DFT results

formula	space group	observed	theory	theoretical energy band gap [eV]
As4 Ge1 Si1 Zn2	I-4	-	DD-r2SCANH with spin-orbit coupling	1.31
bismuthinite (bismuth trisulfide)	-	band gap = 1.3 eV (orthorhombic)	HSE06	1.98
Na3SnBi2	C2/m	-	r2SCAN+rVV10	0.00
lanthanum heptatantalate	P1	-	HSE06	3.92
IrSiSe	P21/c	-	HSE06	1.61
Bi1 Cs1 Sn1	C2221	-	r2SCANh	1.84
Li1 Mg1 Pt1 Sn1	F-43m	-	r²SCAN	0.00
K1 Nb1 Te2	P31m	-	HSE06	1.04
Cu3 S5 Sc2 Tl1	Cmcm	-	HSE06	2.07
H2 Si1 Th1	P3m1	-	HSE06	0.00
ZnAl2SnN4	I-42m	-	DD-r2SCANH with spin-orbit coupling	3.41
Cu2 Lu2 O5	Pna21	-	HSE06	3.63